Computed values

With DFT-PBEsol, we obtain for V2STe2 (P-6m2, hexagonal) a mean atomic volume of 21.3 Å3/atom. Calculations on the (010) surface of TaNbAsP (Imm2) (3.4 Å film) with DFT-PBEsol yield an average nearest-neighbor distance ⟨d_NN⟩ of 2.439 Å, a distance between the top and bottom atomic planes of the slab of 4.849 Å and a shortest interatomic contact of 2.406 Å. With HSE06+D3(BJ), we obtain for wurtzite InSb(10-10) (film 12.0 angstroms in thickness) a conduction band minimum below the vacuum level of 3.68 eV. Experimentally, InSb (zincblende, F-43m) has an electron affinity of 4.6 eV (300 K). With DFT-PBE, we obtain for ZrN (Immm, orthorhombic) a density of states within about 0.4 eV of the Fermi energy of 0.337 states/eV per atom, a polarization-averaged intraband plasma energy of 8.676 eV and a direction-averaged resistivity scaling figure of merit (ρ_0λ) of 6.783 10⁻¹⁶ Ω m². Experimentally, ZrN (Fm-3m) has a plasma energy of 7.66 eV (film, 295 K, Drude-Lorentz fit to published optical spectra).